Simulation summary

## CaLa3Pt2 (Pmc21), (110) surface, 4.3 Å film
r²SCAN results
calculated E$_g$: 0.00 eV

## FeAu4, (101) film, about 8 Å thick ({551} on the underlying cubic axes)
HSE06 results
calculated E$_g$: 0.00 eV

## monoclinic La$_3$PSe$_2$ (C2/m)
HSE12s results
calculated E$_g$: 0.00 eV

## CsCl-type PdAl
MS1 results
calculated E$_g$: 0.00 eV

## tetragonal ZrW$_4$Mo$_5$ (P4/mmm)
HISS results
calculated E$_g$: 0.00 eV

## cubic YScAuAg (F-43m), (1 1 0) facet, film thickness 9.8 Å
HSE06 results
calculated E$_g$: 0.00 eV

## trigonal Ti$_3$Pt$_2$NiGe$_3$ (P3m1), (11-20) facet, film thickness 8.2 Å
HSE06 results
calculated E$_g$: 0.33 eV

## L12 YPd$_3$, (1 1 1) facet, film thickness 4.7 Å
LDA results
calculated E$_g$: 0.00 eV
experimental value: bulk YPd3 (Pm-3m): band gap = 0 eV (a metal, no gap)

## Pd6SnTe2 (P-62m)
PBEsol results
calculated E$_g$: 0.00 eV

## monoclinic hafnium diselenide (C2/m)
GLLB-SC results
calculated E$_g$: 1.13 eV
experimental value: HfSe2 (P-3m1): band gap = 1.1 eV

## Sn2SbAsSTe4 (C2/m)
rev-vdW-DF2 results
calculated E$_g$: 0.00 eV

## tetragonal Rb$_2$In$_3$ (I4/mmm)
GW (G₀W₀@HSE06) results
calculated E$_g$: 0.58 eV